formula  space group  system  theory  remark  result  experiment
NiAs-type BaO  P63/mmc  -  LDA  without LO-TO splitting  ω_max(Γ) 438 1/cm  BaO (Fm-3m): highest zone-centre phonon 146 cm⁻¹ (infrared TO mode)
Sr2HfAlO6  Fm-3m  -  LDA  -  cell volume per atom 11.9 Å^3/atom  -
ZnSnP₂  P-4m2, tetragonal  -  PBEsol  -  cell volume per atom 22.2 Å^3/atom  -
D0a TiCu₃  -  -  PBEsol  -  DOS near EF (about ±0.2 eV) 0.650 states/eV per atom  -
MoIr₂  Cmcm, orthorhombic  -  r²SCAN  -  electrical resistivity at 300 K 18.6 μΩ cm  -
LiO  P4₂/mnm, tetragonal  at 6 GPa  r²SCAN  -  relative permittivity εr (electronic contribution, averaged over directions) 2.553; directionally averaged long-wavelength refractive index 1.598; optical anisotropy Δn (ne − no) -0.153  -
Hf₂CuSn  P4/mmm, tetragonal  -  optPBE-vdW  -  calculated VBM–CBM gap 0.00 eV  -
B2 RuHf  -  -  LDA  -  cell volume per atom 16.1 Å^3/atom  volume 16.90 Å³/atom (diffraction)
CaCuF₆  R-3, rhombohedral  -  PBEsol  -  E_form -2.12 eV/atom  -
NbSeS₄  C2/c, monoclinic  -  HISS  -  calculated VBM–CBM gap 0.00 eV  -
CsPdI₃  C2/m, monoclinic  -  PBEsol  -  lowest Γ-point phonon frequency excluding acoustic modes (imaginary reported as negative) 20.84 1/cm  -
Sr₄PoS₃  Pm-3m, cubic  -  optB88-vdW  -  bulk elastic modulus 44 GPa  -